Ca3Pd2Sn3 (C2/m), (010) surface, 11.5 Å film by HSE06 hybrid DFT → density of states N(E) averaged over approximately EF ± 0.2 eV 0.414 states/eV per atom
Cs4Cl3Br (I4/mmm) by DFT (PBEsol) → bulk modulus K 14 GPa
SrCu2SiS4 (I-42m) by HSE03 → theoretical lowest direct band-gap energy E_dir 2.410 eV; vs experiment: SrCu2SiS4 (P31): smallest direct gap 3.4 eV (powder, diffuse reflectance)
YAu4 (C2/m) by DFT (PBEsol) (remark: doubtful: it relaxed to a cell whose proportions differ from the given one's by over 8%) → density of states N(E) averaged over approximately EF ± 0.2 eV 0.267 states/eV per atom
(1 0 0)-oriented Au3InSb2 surface (I4/mmm), 5.9 Å film by r2SCAN meta-GGA → WF 4.6 eV
VCuGa2 (P4/mmm), neutral vanadium-on-Cu antisite, 32-atom cell by DFT-LDA → density of states N(E) averaged over approximately EF ± 0.4 eV 0.536 states/eV per atom
FeRu4Co4Ni (P4/m) by BLYP (remark: doubtful: it includes the strain energy of another functional's geometry) → energy of mixing ΔE_mix (reference states: Fe5Co4Ni and Ru5Co4Ni, both in space group P4/m) 68.17 meV/atom
boron subphosphide (B6P) (R-3m) by MACE-MPA-0 (machine-learned potential) → E_f -0.2 eV per atom; vs experiment: formation enthalpy -129.7 kJ/mol, or -0.19204 eV/atom (298 K, from white phosphorus; uncertainty up to 25 kcal/mol; assumed Debye temperature used, vapour equilibrium)
K5AuBi2 (R-3m), Na substituting for K (next to 6 Bi and 8 K), 1 in 20 by HSE06 hybrid DFT → substitutional energy 0.3 eV
Y3SeS2 (P-3m1), neutral vacant Se site (Vac_Se), 24-atom cell by LAK → density of states N(E) averaged over approximately EF ± 0.4 eV 0.480 states/eV per atom
(1 0 0)-oriented Co3Pt surface (I4/mmm), 7.2 Å film by HSEsol (remark: doubtful: the cells may be in different spin or electronic states, so their differences needn't come from the stated change) → net magnetic moment μ 1.6 Bohr magnetons per atom
(1 1 0)-oriented RuFeP4 surface (P2/m), 4.9 Å film by HISS (remark: doubtful: it includes the strain energy of another functional's geometry) → γ_surf 1.2 J/m2